[GFN1-xTB (tight binding)] rock-salt silver monochloride in No. 225, -1.5% uniaxial strain along [001]: volume = 21.6 Å³/atom; vs observed: unstrained AgCl (Fm-3m): volume 21.33 Å³/atom (diffraction)
[EAM (force field)] NiFe in R-3m, +0.5% uniaxial strain along [0001]: volume = 11.3 Å³/atom; vs observed: unstrained NiFe (P4/mmm): volume 11.49 Å³/atom (diffraction)
[DFT (PBEsol)] cubic potassium hexachlorotellurate(IV), at 4 GPa: volume = 24.3 Å³/atom; vs observed: K2TeCl6 (Fm-3m) at ambient pressure: volume 28.96 Å³/atom (diffraction)
[DFT (r2SCAN)] monoclinic SiGeP2O in No. 4, +1% biaxial strain in the (010) plane: volume = 19.5 Å³/atom
[vdW-DF] orthorhombic barium difluoride in No. 62: volume = 18.8 Å³/atom; vs observed: BaF2 (Fm-3m): volume 19.86 Å³/atom (diffraction)
[PET-MAD-S 1.6 (machine-learned potential)] orthorhombic InBAsSb in No. 25 (remark: doubtful: it relaxed to a cell whose proportions differ from the given one's by over 8%): volume = 22.6 Å³/atom
[DFT (r2SCAN)] hexagonal titanium indium antimonide (Ti6InSb) in No. 187, at 7.5 GPa: volume = 16.9 Å³/atom
[DFT (r2SCAN)] Mg2Cd3Te5 in R3m: volume = 34.6 Å³/atom
[rev-vdW-DF2] trigonal Sn4Si4C5Ge3 in No. 156, +2.25% biaxial strain in the (10-10) plane: volume = 18.0 Å³/atom
[DFT (PBE)] trigonal LaYO3 (lanthanum yttriate) in No. 156, -0.75% uniaxial strain along [1-100]: volume = 15.3 Å³/atom
[EAM (force field)] trigonal Ni-Cu compound Ni2Cu in No. 164: volume = 11.3 Å³/atom
[DFT (PBE)] Ni3Sn3In in Cm: volume = 18.4 Å³/atom